Simulation summary

Within r²SCAN, Al8 As2 P3 Sb3 [Pm] is found to have a CBM effective mass of 0.30 mₑ.
Within PBE, the (110) surface of Co2FeAl [P4/mmm] (6.1 Å film) is found to have a near-Fermi-level density of states (DOS, window half-width ≈ 0.2 eV) of 0.748 states/eV per atom, a spin polarization near the Fermi level of -44.02 % and a highest spin moment of any atom of 2.831 μ_B.
Within HSE06, Se substituting for Br in a sheet of LiO4Br (1 in 4) is found to have an electron affinity (EA) of 8.4 eV.
Experimentally, K1 Mn1 P1 (P4/nmm) has a volume of 23.36 Å³/atom (diffraction). Within PBE, K1 Mn1 P1 [P4/nmm] (remark: not the ground state) is found to have an average volume per atom of 26 Å³/atom.
Within LDA, Ti2Ni2SiGe [Pmn21] is found to have a near-Fermi-level density of states (DOS, window half-width ≈ 0.4 eV) of 0.502 states/eV per atom and an excess enthalpy over a mechanical mixture of Pnma TiNiGe and Pnma TiNiSi of -0.192 meV atom⁻¹.
Within r²SCAN, Hf substituting for W (3-fold site) in Ti3W3Al2C4 [P-3m1] (11.1% Hf) is found to have a near-Fermi-level density of states (DOS, window half-width ≈ 0.4 eV) of 0.362 states/eV per atom.
The point defect Al_Ge (4-fold site) in Be2 Ca1 Ge2 [Cmme] (substituted fraction x = 1/12) was studied in PBE, where its near-Fermi-level density of states (DOS, window half-width ≈ 0.4 eV) equals 0.158 states/eV per atom.
C15 HfZn₂ [Fd3̄m] was studied in rSCAN, where its near-Fermi-level density of states (DOS, window half-width ≈ 0.4 eV) equals 0.876 states/eV per atom.
Within PET-MAD-S 1.6+D3(BJ) (machine-learned potential), a nanosheet of F2 I2 K1 Y1 [R3m] (2 ML) is found to have a cleavage energy of 0.6 J/m2.
Within PET-OMat-S (machine-learned potential), TaAs2 [C2/m] is found to have an average volume per atom of 18 Å³/atom.
Ga3 S2 Se1 [C2/m] was studied in PBE+D3(BJ), where its bulk modulus B equals 33 GPa.
Within PBEsol, the point defect Ga_Sn in full-Heusler TiFe₂Sn (substituted fraction x = 1/8) is found to have a lattice constant a of 5.933 Å, a mean dopant-site bond length (CN = 8) of 2.519 Å and a per-atom volume change ΔV/V0 of -1.297 %.
The (100) surface plane of marcasite-type FeSe₂ [Pnnm] (film 7.1 angstroms in thickness) was studied in SCAN (remark: doubtful: it includes the strain energy of another functional's geometry), where its specific surface energy equals 1.8 J/m2.
The point defect Si_P in Br1 P1 Zn2 [R3m] (ε_biaxial = +1%, strain plane (0001) in the ordered-cell basis, doping level 1/7) was studied in PET-OMat-S (machine-learned potential), where its substitution energy equals 1.9 eV.
Within PBE+D3(BJ), the (110) surface plane of half-Heusler LiZnP (film 14.2 angstroms in thickness) is found to have an E_vac − E_VBM of 4.1 eV.
P1 Si7 [R3̄m] (widely separated impurity pair) was studied in PET-OMAD-S (machine-learned potential), where its energy of the pair relative to the two isolated defects equals 0.218 eV.